Crystal, Symmetry, Method, Remark, Result, measured
tetragonal ordered Cd0.5Zn0.5Te, P-4m2, HSE06 hybrid DFT, -, calculated least direct gap 1.82 eV; calculated band gap with spin-orbit coupling 1.52 eV, -
rutile MgF2, P42/mnm, HSE06 hybrid DFT, -, calculated least direct gap 9.47 eV, band gap = 12.2 eV
MgSi2Se5, C2221, r²SCAN+rVV10, -, calculated least direct gap 2.15 eV, -
KCaGd2Y3O5Br2Cl4, Cm, HSE06 hybrid DFT, -, calculated least direct gap 0.90 eV; density 3.97 g/cm³; energy above competing phases 59 meV/atom, -
Cr3O4, I41/amd, r²SCAN+U, -, calculated least direct gap 1.61 eV, -
tetragonal MgSnN2, I-42d, r2SCAN meta-GGA, -, calculated least direct gap 1.50 eV, "MgSnN2 (alloy, Fm-3m): band gap = 2.3 eV"
monoclinic Zn2FeScO5, P2/m, r²SCAN+U, -, calculated least direct gap 2.83 eV, -
triclinic SnGe2O5, P-1, r²SCAN+rVV10, -, calculated least direct gap 2.05 eV, -
monoclinic AgZnInSe3, Cm, HSE06 hybrid DFT, -, calculated least direct gap 0.95 eV, -
monoclinic PrScSiO5, C2/c, r2SCAN meta-GGA, 4f levels left out, calculated least direct gap 4.93 eV, -
orthorhombic AgBiTeSe, Pnma, HSE06 hybrid DFT, -, calculated least direct gap 1.39 eV, -
orthorhombic AuF4, Fdd2, HSE06 hybrid DFT, -, calculated least direct gap 2.09 eV, -
AlBO3, C2/c, HSE06 hybrid DFT, -, calculated least direct gap 8.35 eV, -
Mg3N2, P63/mmc, r2SCAN meta-GGA, -, calculated least direct gap 1.94 eV, Mg3N2 (Ia-3): band gap = 2.8 eV
rhombohedral Na2BiIO6, R-3, r²SCAN+rVV10, -, calculated least direct gap 2.70 eV, -
triclinic Y3NiO6, P-1, r²SCAN+U, -, calculated least direct gap 0.87 eV, -